First-principles data

With DFT-PBEsol, we obtain for the (001) surface of rock-salt ScSe (Fm-3m) (21.6 Å film) a surface energy per unit area of 0.44 J m⁻².
Calculations on a TlGaPAs(11-20) slab (P3m1) (6.1 Å film) with DFT (LDA) yield an E_vac − E_VBM of 5.29 eV.
With DFT (LDA), we obtain for a CuInPI(11-20) slab (R3m) (14.5 Å film) an average nearest-neighbor distance of 2.352 Å, a film thickness (nucleus to nucleus) of 13.07 Å and a minimum atomic pair distance r_min of 2.168 Å.
With DFT-r2SCAN, we obtain for a TiCoSi(100) slab (Pnma) (9.1 Å film) a density of states within about 0.2 eV of the Fermi energy of 0.683 states/eV per atom.
With LAK, we obtain for WMo3Te5Se3 (Pm) (remark: doubtful) an electron effective mass m* of 0.58 m_e.
Calculations on BaCO3 (C2/m) with DFT-PBEsol yield a cell volume per atom of 15.5 Å³ per atom. Experiment gives BaCO3 (Pnma) a volume of 15.22 Å³/atom (diffraction).
Calculations on GdFeO3-type YTiO3 with DFT (LDA) yield a heat of formation of -3.64 eV atom⁻¹.
Calculations on C substituting for N (next to 3 Ge and 1 Zn) in ZnGeN2 (R3m) (1 in 14) with DFT (LDA) (remark: doubtful: it includes the strain energy of another functional's geometry) yield a ΔE_sub of 1.87 eV.
Calculations on Hf5CN4 (I4/m) with PET-OMAD-S (machine-learned potential) yield a lowest q = 0 optical phonon frequency ν_opt (minus sign if imaginary) of 133.0 cm⁻¹.
Calculations on Na3LiB4O8 (P1) with DFT-HSE06 yield a calculated band gap of 6.14 eV.
With MACE-MPA-0 (machine-learned potential), we obtain for neutral v(Ru) in TiTaRu2 (Fm-3m) (32-atom cell, from the pure elements) a formation energy E_f of 2.02 eV.
With DFT-PBE, we obtain for neutral v(As) (site 5 of 6) in Ga2AlAs3 (Pm) (24-atom cell) a calculated ε(lowest unoccupied) − ε(highest occupied) of 0.000 eV.
With DFT-PBE, we obtain for CoPt2Si6 (Immm) a cell volume per atom of 15.1 Å³ per atom.
Calculations on Ga(Mg) in perovskite KMgF3 (1 in 8) with DFT-PBEsol (remark: doubtful) yield a largest local magnetic moment (spin contribution) of 0.477 μB.
Calculations on Pd (Fm-3m) with DFT-PBEsol yield a cell volume per atom of 14.5 Å³ per atom. In experiments on it, the volume is 14.75 Å³/atom (diffraction).
With DFT-PBE, we obtain for Sr2ZnTeO6 (Fm-3m) a heat of formation of -1.80 eV atom⁻¹.
With DFT-PBE, we obtain for the (100) surface of TaWMo (Fmm2) (4.8 Å film) a density of states within about 0.2 eV of the Fermi energy of 1.398 states/eV per atom.
With DFT-r2SCAN, we obtain for a hexagonal GaN(10-10) slab (5.6 Å film) an E_vac − E_VBM of 5.94 eV. In experiments on GaN (P63mc), the ionisation energy is 7.5 eV (p-type; sum of electron affinity and band gap).
With LDA (VWN), we obtain for BaSrZnWO6 (F-43m) (remark: doubtful: it includes the strain energy of another functional's geometry) a mixing energy relative to Ba2ZnWO6 and Sr2ZnWO6 in the Fm-3m structure of 5.352 meV atom⁻¹.
With DFT-PBE, we obtain for an Ag2CoSn(100) slab (P4/nmm) (8.2 Å film) a work function of 4.39 eV.
With DFT-PBEsol, we obtain for a (010) film of Sn2GeSi (about 8 Å thick (on the ordered crystal's own axes)) a calculated band gap of 0.00 eV.
Calculations on a neutral Ta vacancy in HfTaC2 (R-3m) (28-atom cell) with DFT-PBE yield a density of states within about 0.4 eV of the Fermi energy of 0.235 states/eV per atom.
Calculations on Nb(Ta) in TaWS3Se (P3m1) (25% Nb) with DFT (LDA) yield a density of states within about 0.4 eV of the Fermi energy of 0.356 states/eV per atom.
Calculations on In(Ge) (5-fold site) in LaIrGe3 (I4mm) (1 in 15) with DFT-r2SCAN yield a density of states within about 0.4 eV of the Fermi energy of 0.307 states/eV per atom.
With DFT-PBEsol, we obtain for As(Si) (site 1 of 2) in TaTi3Si4 (Pmmm) (1 in 16) a length of lattice vector a of 3.556 Å, a unit-cell edge length b of 4.406 Å, a c-axis lattice parameter of 7.485 Å, a doped-site bond distance d_avg, averaged over the 12 nearest neighbours of 2.821 Å and a relative change in volume per atom of 1.271 %.
With DFT-PBE, we obtain for the (11-20) surface of Cd5SSe4 (R3m) (6.5 Å film) an average nearest-neighbor distance of 2.599 Å, a film thickness (nucleus to nucleus) of 4.738 Å and a minimum atomic pair distance r_min of 2.492 Å.
With DFT-PBEsol, we obtain for neutral v(Hf) in BaHfS3 (I4/mcm) (30-atom cell) (remark: doubtful) a net spin magnetization integrated over the cell of 0.260 μB and a largest local magnetic moment (spin contribution) of 0.036 μB.
With LAK, we obtain for the (001) surface of KI (Fm-3m) (18.0 Å film) an E_vac − E_VBM of 6.01 eV. When KI (Fm-3m) is measured, the ionisation energy is 7.19 eV (photoelectric threshold).
With LAK, we obtain for neutral Hf(Ta) in HfTa3C4 (Pm-3m) (32-atom cell) (remark: doubtful) a density of states within about 0.4 eV of the Fermi energy of 0.286 states/eV per atom.
Calculations on Cu3Sn (Pmmn) with DFT-PBE yield a density of states within about 0.4 eV of the Fermi energy of 0.275 states/eV per atom.
With DFT-PBEsol, we obtain for Ag substituting for Cd (site 2 of 3) in Mg2ZnCd3O6 (Cm) (1 in 6) a net spin magnetization integrated over the cell of 1 μB and a largest local magnetic moment (spin contribution) of 0.248 μB.
Calculations on an orthorhombic WP(001) slab (12.5 Å film) with DFT-PBEsol (remark: doubtful: it includes the strain energy of another functional's geometry) yield a surface energy per unit area of 2.57 J m⁻².